At the r²SCAN level, Sn2Ru in I4/mcm, tetragonal shows an area fraction of {001} facets in the Wulff shape of 0.0 %.
At the HSE06 level, Mn4ZnSr7Sb4O24 in P1, triclinic shows a computed energy band gap of 2.3 eV.
At the RPBE level, the (101) facet of V3InO9 in C2/c, monoclinic (remark: relaxed again to a volume 9% larger than its try's) shows a H2O adsorption energy (RPBE) of -0.75 eV.
At the r2SCAN+rVV10 level, a neutral N vacancy defect (Vac_N) in LaCa2N in P4/nmm, tetragonal shows a M_tot(with vacancy) − M_tot(pristine) of -1.53 μB.
At the the study of a defect (r2SCAN, against HSE06's band edges, with one trapped carrier's self-interaction removed) level, a Cu atom occupying a Mg lattice site (Cu_Mg) in rock-salt MgSe in Fm-3m, cubic shows a defect formation energy for a midgap Fermi level, minimized over the allowed atomic chemical potentials of 0.55 eV.
At the the study of a defect (r2SCAN+rVV10, against HSE06's band edges, with one trapped carrier's self-interaction removed) level, a Br interstitial defect (Br_i) in GaMg2AgTe4 in I-42m, tetragonal shows a defect formation energy for a midgap Fermi level, minimized over the allowed atomic chemical potentials of 2.29 eV and an interstitial formation energy at mid-gap (elemental reference) of 0.71 eV.
According to r²SCAN, Al4CdAs4S in R3m, rhombohedral has a theoretical density of 3.94 g/cm³, an energy relative to competing phases of -11 meV per atom and a cohesive energy (E_coh) of 3.66 eV/atom.
At the r2SCAN+rVV10 level, CsKTe2 in P-62m shows a heat of formation of -1.0 eV/atom.
According to r²SCAN, the (221) surface of ThCo2Ni3 in Cmmm has an electron work function of 3.9 eV.
At the r2SCAN+rVV10 level, CeCaGe2 in Cmcm, orthorhombic shows an elongation of the crystal's equilibrium form of 1.35, a Wulff shape flatness of 1.02, a largest {hkl} Wulff area fraction of 37 %, a weighted surface energy of the Wulff shape of 0.992 J/m2, an energy of formation for a particle 5 nanometres in size of -0.602 eV/atom and a particle sphericity from the Wulff construction of 0.93.
At the r²SCAN level, the (210) facet of Au4ZrSc in P4/mmm, tetragonal shows a surface formation energy of 1.5 J/m2.
At the RPBE level, the (112) surface of La3Te4 in I-43d (slab: large) shows an Ead of H using RPBE of -0.41 eV, an Ead of Cl using RPBE of -2.34 eV and a difference in energy of adsorption (H minus Cl) at the GGA-RPBE level of 1.93 eV.
At the r2SCAN+rVV10 level, Ge3AsTe6 in P2_1/m, monoclinic shows a heat of formation of 0.0 eV/atom.
According to r²SCAN, CrB2 in Immm (no spin) has a theoretical density of 5.48 g/cm³, a cohesive energy (E_coh) of 5.52 eV/atom and an electronic density of states at the Fermi level N(EF) of 0.753 per eV per atom. When CrB2 (P6/mmm) is measured, the density is 5.15 g/cm³.
At the r²SCAN level, the (0001) facet of AlTi3C2 in P6_3/mmc, hexagonal shows a surface formation energy of 2.1 J/m2.
According to HSE06, AgReO4 in I41/a has a magnetic moment per atom of 0.0 Bohr magnetons per atom.
According to r2SCAN+D4, GaSb24As7S48 in Cm, monoclinic has a magnetic moment per atom of 0.0 Bohr magnetons per atom.
At the r²SCAN level, brownmillerite In2Sr2O5 shows a shear modulus of elasticity of 46 GPa and a Young's modulus of 121 GPa.
At the r2SCAN+U level, a neutral O vacancy in La2MnTiO6 in P21/c (O-rich) shows an energy of formation of 6.3 eV.
At the r2SCAN+rVV10 level, AgCsTe in Pmma, orthorhombic shows a theoretical density of 5.16 g/cm³, an energy relative to competing phases of 43 meV per atom and a cohesive energy (E_coh) of 2.88 eV/atom.
At the GGA-PBEsol level, the (110) facet of V6GeSi in Pm-3, cubic shows a surface formation energy of 2.8 J/m2.
At the r2SCAN+rVV10 level, CdCa2As2 in Cm, monoclinic shows a theoretical density of 4.62 g/cm³, an energy relative to competing phases of -49 meV per atom and a cohesive energy (E_coh) of 3.50 eV/atom.
At the GGA-PBEsol level, a dilute Co solute in W7Mo in R-3m shows a ΔH_sol(Co) of 1.06 eV, a solution energy of Co referenced to its chemical potential at saturation of 1.24 eV and a volume change per Co solute atom of -3.9 Å³.
At the r²SCAN level, RuGaSr2O6 in C2/m, monoclinic shows a computed lowest direct bandgap of 1.23 eV.
At the r²SCAN level, Ni6Sc3Ge2 in Im-3m, cubic shows a computed energy band gap of 0.0 eV.
According to r²SCAN, MgSc8C5 in C2/m, monoclinic has a shear modulus of elasticity of 60 GPa and a Young's modulus of 147 GPa.
At the r2SCAN+rVV10 level, Sn5Co6Dy3 in Immm, orthorhombic shows an average volume per atom of 18 A^3/atom.
According to r2SCAN+U, CuSr2O3 in Immm, orthorhombic has a heat of formation of -2.4 eV/atom.
According to r2SCAN+rVV10, RaCa3Ti4O12 in I4mm has an average volume per atom of 12 A^3/atom.
According to r²SCAN, the (114) facet of Fe7Ge in I4/mmm, tetragonal has a surface formation energy of 2.1 J/m2.
At the DD-r2SCANH level, calcite CaCO3 shows a computed energy band gap of 9.7 eV.
At the r2SCAN+rVV10 level, In6Se7 in P2_1/m, monoclinic shows an average volume per atom of 26 A^3/atom. As measured, In6Se7 (P21) has a volume of 25.55 Å³/atom (diffraction).